Computed values

At the GFN1-xTB (tight binding) level, Al3P2As (space group P3m1) (-1.5% uniaxial strain along [0001]) shows a strain energy of 1.741 meV per atom and a σ_uniaxial (tensile > 0) of -1.740 GPa.
According to DFT (PBE), Mg5SnO6 (space group C2/m) has a mean Sn-site bond distance (CN = 6) of 2.418 Å.
At the DFT (PBE) level, ScNiAl (space group Amm2) shows a ΔHf of -0.6 eV per atom.
According to DFT-LDA, elpasolite Cs2AgInCl6 (at 1.5 GPa) has a theoretical band-gap energy of 0.6 eV.
According to DFT (PBE), Sn2GeSiO8 (space group Cmm2) has an a-axis lattice constant of 6.486 Å, a lattice parameter b of 6.502 Å, a length of lattice vector c of 6.068 Å, a density of 6.050 g/cm^3 and an average nearest-neighbor distance of 1.891 Å.
At the EAM (force field) level, W2PtNi (space group Pmmm) shows a lowest optical phonon frequency at Γ (imaginary shown as negative) of 33.72 cm^-1.
Experiment gives MgAl2S4 (Pnma) an optical gap of 4.33 eV (at 13 K, by optical absorption, on a single crystal). At the HSE06@PBE level, MgAl2S4 (space group Pnma) ((010) plane strained biaxially by +0.75%) shows a theoretical Eg (direct) of 4.032 eV.
At the DFT (PBEsol) level, kappa-AlCo3C (space group Pm-3m) (remark: doubtful) shows a DOS near EF (about ±0.2 eV) of 0.491 states/eV per atom.
At the DFT (PBEsol) level, a sheet of MoSSe shows an a-axis lattice constant of 3.203 Å, an average nearest-neighbor distance of 2.435 Å and a vertical distance between the top and bottom atoms of 3.224 Å.
According to DFT (PBE), L12 Fe3Ga has a DOS near EF (about ±0.2 eV) of 0.462 states/eV per atom, an average Fermi velocity of 2.821 10⁵ m/s, a spin polarization near the Fermi level of -39.22 %, a Hill shear modulus of 59.31 GPa, an isotropic Young's modulus in the Voigt–Reuss–Hill (VRH) scheme of 159.5 GPa and a stiffness matrix element C11 of 196.9 GPa.
According to DFT (PBEsol), Sn3GeSi2N8 (space group Pm) has an a-axis lattice constant of 7.983 Å, a lattice parameter b of 3.192 Å, a length of lattice vector c of 8.047 Å, a density of 5.368 g/cm^3, an average nearest-neighbor distance of 1.862 Å and a ∠(a, c) of the conventional cell of 115.8 deg.
According to DFT (PBE), MgCu2-type BaPd2 (constrained to the BaRh2 lattice) (remark: doubtful) has a DOS near EF (about ±0.2 eV) of 0.219 states/eV per atom.